DFT results

PET-OMAD-S+D3(BJ) (machine-learned potential) gives Cs2Sn2Br5Cl (Pmc21) an elastic Debye temperature of 136.6 K. vdW-DF2 gives 1T-niobium ditelluride a calculated band gap of 0.00 eV. Experimentally, NbTe2 (C2/m) has a band gap of 0 eV (a metal, no gap). rev-vdW-DF2 gives Sn<sub>2</sub>PtSe<sub>6</sub> (P-31m) (+1.5% biaxial strain in the (0001) plane, other dimensions held) an energy relative to the unstrained cell of 4.919 meV/atom and a mean in-plane stress, positive in tension of 1.976 GPa. MACE-MPA-0 (machine-learned potential) predicts that CdZn<sub>2</sub>In<sub>2</sub>O<sub>6</sub> (R3m) has a shear modulus (Hill average) of 37.49 GPa, a Young's modulus (Hill average) of 102.2 GPa, an elastic constant C11 of 185.5 GPa, an elastic constant C12 of 120.1 GPa, an elastic constant C13 of 81.24 GPa and an elastic constant C33 of 185.0 GPa. r2SCAN predicts that Ir<sub>2</sub>Cu<sub>5</sub> (C2/m) has a mean distance from the Cu site to its 12 nearest neighbours of 2.596 Å. PBEsol predicts that RuRh<sub>2</sub>Pt (I-4m2) has a phonon-limited resistivity at 300 K of 8.1 μΩ cm. PBEsol gives vanadium diboride (R-3m) (-0.8% uniaxial strain along [0001]) (remark: without LO-TO splitting) a highest zone-center phonon frequency of 1004 cm-1. r2SCAN gives Sn3InO (Pm-3m) a formation energy of -0.15 eV/atom. HSE06 predicts that AgBSe<sub>2</sub> (C2/m) has a density of states within about 0.2 eV of the Fermi level of 0.250 states/eV per atom. r2SCAN predicts that HgAlPSe (R3m) (remark: without LO-TO splitting) has a highest zone-center phonon frequency of 408 cm-1. PBEsol gives AlSnO<sub>3</sub> (P-31m) a mean electron effective mass of 0.31 m_e. PET-OMAD-S+D3(BJ) (machine-learned potential) predicts that Ba<sub>3</sub>CaTe<sub>4</sub> (P4/mmm) has a shear modulus (Hill average) of 18.97 GPa, a Young's modulus (Hill average) of 48.56 GPa, an elastic constant C11 of 61.39 GPa, an elastic constant C12 of 41.38 GPa, an elastic constant C13 of 7.85 GPa and an elastic constant C33 of 94.41 GPa.